Simulation summary

monoclinic AgAu₂Al₃O₆ (C2/m) | DFT (r2SCAN) | atomic volume 11 Å^3/atom
trigonal Y₃NiSb₃ (P3m1) | DFT (r2SCAN) | density ρ 6.22 g/cm³ | energy relative to the most stable decomposition products 16 meV/atom | atomisation energy per atom 4.73 eV/atom | D(EF) 0.14 per eV per atom
NaCl-type lanthanum antimonide | DFT (r2SCAN) | atomic volume 35 Å^3/atom; vs experiment: volume 34.35 Å³/atom (diffraction)
monoclinic BaCu₂GeSe₂S₂ (C2) | DFT (r2SCAN) | atomic volume 25 Å^3/atom
monoclinic diindium pentatelluride (In₂Te₅) (Cc) | HSE06+D3 | theoretical bandgap energy 1.4 eV
monoclinic BaSrPt₂O₆ (P2₁/c) | DFT (r2SCAN) | compression modulus 80 GPa
Bi4Cu8O4S7 (I-4m2) | r2SCAN+rVV10 | net magnetic moment μ 0.0 μ_B/atom
trigonal ZnAlCrS₄ (P3m1) | DFT (r2SCAN) | E_form -1.0 eV/atom
tetragonal WGe(001) surface (P4/nmm), slab: large | RPBE | E_ads(H) from RPBE -0.06 eV
RePt3 (R-3m) | DFT (r2SCAN) | compression modulus 292 GPa
CdAl2SiP4 (Pmn21), Na on Cd's site | r2SCAN+rVV10, against HSE06's band edges | donor level below the CBM 1.88 eV | acceptor charge transition level referenced to the VBM 0.54 eV | ionization energy of the deepest defect level, measured from the nearer band edge 0.54 eV
cubic HfFeSn (F-43m) | DFT (r2SCAN) | E_form -0.1 eV/atom
triclinic Mg₄ZnGa₁₀Sn₅N₂₀H (P1), no spin | DFT (r2SCAN) | atomic volume 12 Å^3/atom
Y2CoRu (Fm-3m) | DFT (r2SCAN) | net magnetic moment μ 0.0 μ_B/atom
orthorhombic Li₁₇MnN₆ (Pmm2) | DFT (r2SCAN) | atomic volume 11 Å^3/atom
hexagonal Cu₃Sc₂GaO₆ (P6₃22) | DFT (r2SCAN) | net magnetic moment μ 0.0 μ_B/atom
orthorhombic CsRbSn₂I₆ (Pmn2₁) | r2SCAN+rVV10 | density ρ 4.56 g/cm³ | energy relative to the most stable decomposition products 17 meV/atom | atomisation energy per atom 2.76 eV/atom
kyanite (Al₂SiO₅) (P-1) | hybrid DFT (HSE06) | theoretical lowest direct bandgap 7.89 eV; vs experiment: band gap 9.4 eV (kyanite, 300 K, normal-incidence specular reflectance)
monoclinic ScZr₄Co₂Ni₃Sn₅ (C2) | DFT (r2SCAN) | net magnetic moment μ 0.0 μ_B/atom
tetragonal Na₄CaPd₁₅ (P4/mmm) | DFT (r2SCAN) | atomic volume 16 Å^3/atom
tetragonal Lu₅Ge₃ (I4/mcm) | DFT (r2SCAN) | atomic volume 23 Å^3/atom
tetragonal Hf₂GeO₆ (I4₁/a) | DFT (r2SCAN) | modulus of elasticity in shear 59 GPa | Young's modulus E 163 GPa
tetragonal NiPd₄InAs (P4/mmm) | DFT (r2SCAN) | atomic volume 16 Å^3/atom
monoclinic zinc pyroarsenate (Zn₂As₂O₇) (P2₁/c) | DD-r2SCANH with spin-orbit coupling | theoretical bandgap energy 5.4 eV